First-principles data

Formula  Symmetry  System  Method  Remark  Result  experiment
PdNi  P-3m1  -  DFT (LDA)  -  density of states within about 0.2 eV of the Fermi level 1.673 states/eV per atom; spin polarisation near the Fermi level -52.84 %; largest spin moment on one atom 0.707 μB  -
tungsten mononitride (WN)  P63mc  -  WC  -  density of states within about 0.2 eV of the Fermi level 0.700 states/eV per atom; mean Fermi velocity 3.868 10⁵ m/s  -
Co6FeMn  P4/mmm  -  DFT (LDA)  -  density of states within about 0.2 eV of the Fermi level 1.471 states/eV per atom; spin polarisation near the Fermi level 32.23 %; largest spin moment on one atom 2.002 μB  -
Cd2SbCl  R3m  -  DFT-PBEsol  -  density of states within about 0.2 eV of the Fermi level 0.194 states/eV per atom; mean Fermi velocity 3.724 10⁵ m/s  -
TiPdSi2  Pmc21  -2.4% uniaxial strain along [001]  DFT-PBEsol  -  density of states within about 0.2 eV of the Fermi level 0.417 states/eV per atom; energy relative to the unstrained cell 2.561 meV/atom; uniaxial stress, positive in tension -2.444 GPa  -
WVCN  P3m1  -  DFT (r2SCAN)  -  density of states within about 0.2 eV of the Fermi level 0.170 states/eV per atom; mean Fermi velocity 2.918 10⁵ m/s  -
Rh2Ba  Fd-3m  -  DFT-PBE  -  density of states within about 0.2 eV of the Fermi level 1.344 states/eV per atom; shear modulus (Hill average) 31.99 GPa; Young's modulus (Hill average) 86.45 GPa; elastic constant C11 135.7 GPa; elastic constant C12 77.34 GPa; elastic constant C44 34.02 GPa  -
hafnium(IV) selenide (HfSe2)  P63/mmc  -  revTPSS  doubtful  density of states within about 0.2 eV of the Fermi level 0.173 states/eV per atom  -
bcc wolfram  -  -  DFT (LDA)  -  density of states within about 0.2 eV of the Fermi level 0.479 states/eV per atom; mean Fermi velocity 8.405 10⁵ m/s; shear modulus (Hill average) 159.4 GPa; Young's modulus (Hill average) 413.1 GPa; elastic constant C11 566.2 GPa; elastic constant C12 222.5 GPa  shear modulus = 160.6 GPa (bcc), Young's modulus = 400 GPa (wire), C11 = 501 GPa (bcc, single crystal, 298 K), C12 = 204 GPa (bcc, 298 K)
Mn3TeO6  R3  -  DFT-PBE  doubtful  density of states within about 0.2 eV of the Fermi level 0.075 states/eV per atom; spin polarisation near the Fermi level -53.51 %  -
beryllium (Be)  P63/mmc  -  DFT-PBEsol  -  density of states within about 0.2 eV of the Fermi level 0.067 states/eV per atom; shear modulus (Hill average) 157.4 GPa; Young's modulus (Hill average) 331.8 GPa; elastic constant C11 309.6 GPa; elastic constant C12 32.20 GPa; elastic constant C13 13.13 GPa  shear modulus = 140 GPa (293 K), Young's modulus = 310 GPa (wire), C11 = 293.6 GPa (single crystal, 300 K), C12 = 26.7 GPa (single crystal, 298 K, adiabatic), C13 = 14 GPa (single crystal, 300 K)
PbAg  Pm-3m  -  DFT-PBEsol  -  density of states within about 0.2 eV of the Fermi level 0.341 states/eV per atom; mean Fermi velocity 11.51 10⁵ m/s; shear modulus (Hill average) 8.24 GPa; Young's modulus (Hill average) 23.76 GPa; elastic constant C11 71.25 GPa; elastic constant C12 64.93 GPa  -